First-principles data

tetragonal AgInS2 / rVV10 / ΔEf -0.44 eV per atom
CsErZnSe3 (Cmcm) / optB88-vdW / mean atomic volume 29.6 Å^3/atom; vs experiment: volume 29.45 Å³/atom (153 K, diffraction)